formula  symmetry  case  theory  remark  ω_max(Γ) [cm^-1]  expt.
Zr₃Ag  Pm-3m  -1% (001) biaxial strain  MACE-MPA-0 (machine-learned potential)  without LO-TO splitting  179  -
MgSiN2  R-3m  -  DFT (PBE)  without LO-TO splitting  753  MgSiN2 (wurtzite-derived orthorhombic, Pna21): highest zone-centre phonon = 1026 cm⁻¹ (powder, Raman)
Ba4Mg2P3Cl3  C2/m  -  SevenNet-l3i5 (machine-learned potential)  without LO-TO splitting  436  -
Ba2LaNbO6  C2/m  -  DFT (PBEsol)  without LO-TO splitting  752  -
Sn₂GeSi  P-4m2  -1.5% (001) biaxial strain  PBE+D3  doubtful: the k-mesh, or the interpolation on it, may be too coarse; without LO-TO splitting  324  -
NbP  I4₁md  -1% (001) biaxial strain  PET-OMat-S (machine-learned potential)  without LO-TO splitting  375  unstrained NbP (non-centrosymmetric body-centred tetragonal (NbAs type), I41md): highest zone-centre phonon = 389.2 cm⁻¹ (single crystal, 300 K, polarized micro-Raman)
Fe₃NiB₄  Imm2  -  SevenNet-l3i5 (machine-learned potential)  without LO-TO splitting  762  -
Ca2In2O5  Pmm2  -  SevenNet-l3i5 (machine-learned potential)  without LO-TO splitting  676  -
GaAlAsSb  P3m1  -  SCAN  without LO-TO splitting  362  -
GaSe  -  ultrathin sheet, +1.5% uniaxial strain along the shortest lattice vector  PET-OMAD-S (machine-learned potential)  without LO-TO splitting  296  -
Al₂SeS  P-6m2  -  PBE+D3(BJ)  without LO-TO splitting  483  -
Hf2NTe  Pmm2  -  MACE-MPA-0 (machine-learned potential)  doubtful: it relaxed to a cell whose proportions differ from the given one's by over 8%; without LO-TO splitting  328  -
La₃V₃Tl₂C₂  P-4m2  -  PET-OMat-S (machine-learned potential)  without LO-TO splitting  583  -
ZnGeN2  R3m  -  MACE-MPA-0 (machine-learned potential)  without LO-TO splitting  712  ZnGeN2 (Pna21): highest zone-centre phonon = 785.9 cm⁻¹ (single crystal, polarized micro-Raman)
NiCu₂Al₃  P-3m1  -  MACE-MPA-0 (machine-learned potential)  without LO-TO splitting  312  -
MgCdZn2Te4  Pm  -  DFT (PBEsol)  without LO-TO splitting  275  -
Ti₅Nb  Pmm2  -  PET-OMAD-S (machine-learned potential)  without LO-TO splitting  218  -
cubic ZrO2  Fm-3m  at 4 GPa  SevenNet-0 (machine-learned potential)  without LO-TO splitting  563  ZrO2 (monoclinic, P21/c) at ambient pressure: highest zone-centre phonon = 757 cm⁻¹ (highest Raman-active mode, Raman spectroscopy)
Li9P2N  R-3m  +3% biaxial strain in the (10-10) plane  DFT (PBEsol)  without LO-TO splitting  623  -
SnSiO4  Cmmm  -1% uniaxial strain along [001]  DFT (PBE)  without LO-TO splitting  804  -
cubic ZnS  -  -  PBE+D3  without LO-TO splitting  277  highest zone-centre phonon = 277.5 cm⁻¹ (16 K, Raman scattering)
cubic perovskite PbSnO₃  Pm-3m  -  PET-MAD-S 1.6 (machine-learned potential)  without LO-TO splitting  679  -
AgCoAl  I4mm  +4.5% biaxial strain in the (001) plane  DFT (PBE)  without LO-TO splitting  286  -
Ca3In2  P4/mbm  -  AM05  without LO-TO splitting  190  -
WMoS₂Se₂  P-6m2  -  PET-OMAD-S+D3(BJ) (machine-learned potential)  without LO-TO splitting  424  -
Te-I  -  uniaxially strained by -3% along [1-100]  PBE+D3(BJ)  without LO-TO splitting  127  unstrained Te (P3221): highest zone-centre phonon = 142 cm⁻¹ (Raman)
Sr₂PNbO₆  P4/mmm  -  SevenNet-l3i5 (machine-learned potential)  without LO-TO splitting  607  -
Ge₂Bi₂SeTe₄  Cm  -  DFT (PBEsol)  without LO-TO splitting  156  -
HfGeO₄  P-4m2  -  MACE-MPA-0 (machine-learned potential)  without LO-TO splitting  708  -
Li₂Ca₄HgCd  R-3m  -  PET-MAD-S 1.6 (machine-learned potential)  without LO-TO splitting  264  -
HfSiC₂  R3m  -  PET-OMAD-S (machine-learned potential)  without LO-TO splitting  771  -
WRu  P4/mmm  -  PET-MAD-S 1.6 (machine-learned potential)  without LO-TO splitting  181  -